First-principles data

the gas-phase reaction [CaF2]2 → 2 CaF2
functional: a collision-limit estimate on r2SCAN-D4//PBE0-D3(BJ)
remark: not checked against measurements
log₁₀ of the upper-bound high-pressure-limit rate coefficient in s⁻¹ at 200 °C: -11.3
log₁₀ of the upper-bound high-pressure-limit rate coefficient in s⁻¹ at 300 °C: -6.2
log₁₀ of the upper-bound high-pressure-limit rate coefficient in s⁻¹ at 400 °C: -2.6

W (space group Im-3m), (310) surface, unreconstructed, vicinal to (110)
functional: PBEsol
remark: not checked against measurements
work function: 4.17 eV
observed: work function = 4.6 eV ((310) face, bias-dependent single-photon photoemission onset)